Formula & Space group & Theory & Atomic volume [Å3/atom] & experimental value \\
\hline
Cu$_2$Zn$_3$As$_3$O$_{12}$ & P$\bar{1}$ & r2SCAN+U & 13.4 & - \\
ZnLu$_2$S$_4$ & P$\bar{3}$m1 & r2SCAN+rVV10 & 22.2 & - \\
cuspidine-type Ga$_2$Gd$_4$O$_9$ & - & r2SCAN meta-GGA & 14.5 & - \\
CuRhMg$_4$ & P4/nbm & revTPSS & 17.9 & - \\
TaAu$_2$CuTe$_4$ & P$\bar{4}$2m & HSE06 hybrid DFT & 30.0 & - \\
ScAl3N4 & P3m1 & r2SCAN meta-GGA & 10.9 & - \\
VTiC$_2$ & Pmmn & DFT (PBEsol) & 9.3 & - \\
NaNO & C2/m & r2SCAN+rVV10 & 11.3 & - \\
InCsSi$_7$Te$_{12}$ & P1 & DFT (PBEsol) & 46.1 & - \\
Ti$_2$BiKO$_6$ & P4mm & r2SCAN meta-GGA & 12.7 & - \\
MnPtRh2O6 & R3 & r2SCAN+U & 10.9 & - \\
calcite-type AlBO$_3$ & - & PBE0 & 7.9 & volume 7.91 Å³/atom (diffraction) \\
TiZnAgCsS$_4$ & P2 & HSEsol & 29.6 & - \\
GaSbO$_4$ & P2$_1$/c & r2SCAN meta-GGA & 10.8 & - \\
LiZnInN2 & I212121 & HSE06 hybrid DFT & 12.0 & - \\
RhCr$_3$AlO$_{12}$ & R$\bar{3}$ & r2SCAN+U & 14.1 & - \\